First-principles data

Ga<sub>3</sub>Co<sub>4</sub>Ge in R-3m, cell parameters taken from Co<sub>4</sub>Ga<sub>3</sub>Sn by r2SCAN → polycrystalline shear wave velocity 2.620 km/s, θ<sub>D</sub> from the mean sound velocity 375.1 K
NbNi<sub>2</sub>Ge<sub>2</sub> in I4/mmm by HSE06 → ΔE<sub>f</sub> -0.33 eV per atom
AgCu<sub>2</sub>Zn in P4/mmm by HSE12s → DOS within ~0.2 eV of E<sub>F</sub> 0.224 states/eV per atom, average v<sub>F</sub> 13.58 10⁵ m/s, Voigt–Reuss–Hill shear modulus 36.85 GPa, aggregate Young's modulus Y (VRH) 98.41 GPa, second-order elastic constant C<sub>11</sub> 124.4 GPa, second-order elastic constant C<sub>12</sub> 86.66 GPa
MnC₁₈N₅H₁₆O₄ in No. 2, +4.5% uniaxial strain along [001] by r2SCAN+rVV10 → highest spin moment of any atom 3.356 μB
Re<sub>2</sub>U in Cmcm by PBEsol → cell volume per atom 17.5 Å³/atom; vs experimental value: volume 18.12 Å³/atom (diffraction)
Mn2CoS2O4 in Cm, -0.8% uniaxial strain along [010] by rVV10 → magnetic moment 0.57 μB/atom
Ag<sub>3</sub>Pd in P6<sub>3</sub>/mmc by SevenNet-l3i5 (machine-learned potential) → ΔE<sub>f</sub> -0.06 eV per atom
NiPt<sub>2</sub>Mg in P4/mmm, collinear AFM, moments changing sign from one (001) plane to the next by HSEsol → calculated band gap 0.00 eV
beta-Y<sub>2</sub>Si<sub>2</sub>O<sub>7</sub> in C2/m by PBEsol → cell volume per atom 13.0 Å³/atom; vs experimental value: volume 12.92 Å³/atom (280 K, diffraction)
PbZnTe2 in P4/mmm by WC → calculated band gap 0.00 eV
Ge<sub>2</sub>Si<sub>2</sub>C in Imm2, at 8 gigapascals by GFN1-xTB (tight binding) → cell volume per atom 17.2 Å³/atom
TiFeRhGe in F-43m, on the lattice of MnFeRhGe by PBEsol → calculated band gap 0.00 eV
V2SiGe in Pmc21 by r2SCAN → magnetic moment 0.50 μB/atom
Ge<sub>6</sub>SiC in P3m1, (0001) biaxial strain, ε = -1.2% by GFN1-xTB (tight binding) → DOS within ~0.2 eV of E<sub>F</sub> 0.127 states/eV per atom, strain energy per atom 3.241 meV/atom, mean in-plane stress σ<sub>∥</sub> (positive = tensile) -2.079 GPa
lanthanum manganese phosphide LaMnP₂ in R-3m, no. 166, on the lattice of LaTiP2 by SCAN+rVV10 → DOS within ~0.2 eV of E<sub>F</sub> 0.630 states/eV per atom, average v<sub>F</sub> 4.690 10⁵ m/s, spin polarization near E<sub>F</sub> 61.66 %, highest spin moment of any atom 3.757 μB
Zr3TiC2Pb2 in P3m1 by r2SCAN → K<sub>0</sub> 125 GPa
Zn<sub>4</sub>Au<sub>5</sub>Hf in P4/mmm, (001) plane strained biaxially by +2%, remaining dimensions unchanged by r2SCAN (remark: doubtful) → strain energy per atom 10.89 meV/atom
Nb2RuIrO8 in Imm2, +1.5% biaxial strain in the (001) plane, other dimensions held by HSE06 → magnetic moment 0.08 μB/atom
InSb in Cmcm, +2% biaxial strain in the (100) plane, other dimensions held by MS-PBEl → calculated band gap 0.00 eV; vs experimental value: unstrained InSb (sphalerite, F-43m): band gap 0.18 eV (at Γ)
MgGeO3 in R3, R3 order with 62% unlike pairs by r2SCAN → ΔE<sub>f</sub> -2.28 eV per atom; vs experimental value: MgGeO3 (phase not stated): formation enthalpy -1208.3 kJ/mol (298 K)
PbCu3InS4 in Ama2 by HSE06 → onset energy of strong light absorption (abs. coeff. 10/μm) 2.499 eV, R at 589 nm 30.30 %, index of refraction n for 589 nm light 3.446, imaginary refractive index (589 nm) 0.110, index of refraction n for 193 nm light 2.449, imaginary refractive index (193 nm) 1.875
C<sub>6</sub>H<sub>6</sub>Al<sub>2</sub>F<sub>2</sub>O<sub>4</sub> in P-1 by SevenNet-0+D3(BJ) (machine-learned potential) → Voigt–Reuss–Hill shear modulus 11.93 GPa, aggregate Young's modulus Y (VRH) 31.31 GPa, Poisson's ratio (Hill) 0.312
Nb2WCo4Ag in Pmmm, +3% uniaxial strain along [100], other dimensions held by OFR2 → DOS within ~0.2 eV of E<sub>F</sub> 0.923 states/eV per atom
Zr<sub>2</sub>S in P6<sub>3</sub>/mmc, at 2.5 gigapascals by HSE06 → cell volume per atom 19.8 Å³/atom
Y<sub>4</sub>Ba<sub>3</sub>O<sub>9</sub> in R3, (10-10) plane strained biaxially by +2%, remaining dimensions unchanged by PET-OMAD-S (machine-learned potential) → strain energy per atom 9.613 meV/atom, mean in-plane stress σ<sub>∥</sub> (positive = tensile) 4.428 GPa
Fe<sub>3</sub>GeO<sub>4</sub> in I-42m, at 3 gigapascals by OFR2 (remark: not the ground state) → magnetic moment 1.50 μB/atom
Al<sub>2</sub>Rh<sub>2</sub>Co in I4/mmm by PBEsol → D<sub>calc</sub> 7.995 g/cm3, mean nearest-neighbour (NN) spacing 2.516 Å, lattice constant a 3.129 Å, cell parameter along the c axis 13.52 Å, mean distance between the rhodium site and the 12 closest atoms 2.696 Å
Al<sub>4</sub>CuCo<sub>5</sub> in P4/mmm by PBEsol → cell volume per atom 11.2 Å³/atom
Ti<sub>2</sub>LuYO<sub>7</sub> in C2 by LDA (remark: doubtful: it includes the strain energy of another functional's geometry) → ΔE<sub>f</sub> -3.67 eV per atom
Ni<sub>2</sub>RuCdC in P4/mmm, ε = +4.5% along [100], all other strain components zero by HSE06 → DOS within ~0.2 eV of E<sub>F</sub> 0.118 states/eV per atom, strain energy per atom 21.82 meV/atom, σ<sub>uniaxial</sub> (tensile > 0) 12.23 GPa
SnAg<sub>2</sub>SbSe<sub>4</sub> in P2/m by r2SCAN → ΔE<sub>f</sub> -0.27 eV per atom
AlRuBi<sub>2</sub>O<sub>6</sub> in R-3, (0001) biaxial strain, ε = +0.5% by r2SCAN → calculated band gap 0.00 eV